Calculated properties

compound & space group & experiment & functional & remark & calculated Eg [eV] \\
\hline
lithium magnesium germanate (Li2MgGeO4) & No. 31 & band gap 5.47 eV (orthorhombic Pmn2_1, powder, 300 K, diffuse reflectance spectroscopy) & r2SCAN & - & 4.72 \\
YSrO2Cl & No. 63 & - & r2SCAN+rVV10 & - & 2.95 \\
Al2SrGeO6 & No. 15 & - & r2SCAN & - & 3.87 \\
1T-Sc2CCl2 & - & - & GW (G0W0@r2SCAN) & - & 2.01 \\
CdPt2Sr2 & No. 71 & - & PBE & - & 0.00 \\
Al2Ga2SeS5 & No. 7 & - & HSE06 & - & 3.14 \\
Ru2Sc4KTe & No. 63 & - & PBE & - & 0.00 \\
Pd2Sm2Ca & No. 12 & - & r2SCAN & 4f levels left out & 0.00 \\
Cu4BaRaO4 & No. 119 & - & HSE06 & - & 2.57 \\
Lu3HfCN3 & R3m & - & HSE06 & - & 0.00 \\
gallium orthoarsenate (GaAsO4) & No. 113 & - & HSE06 & - & 2.81 \\
K2CdZnP2 & P-6m2 & - & HSE06 & - & 0.96 \\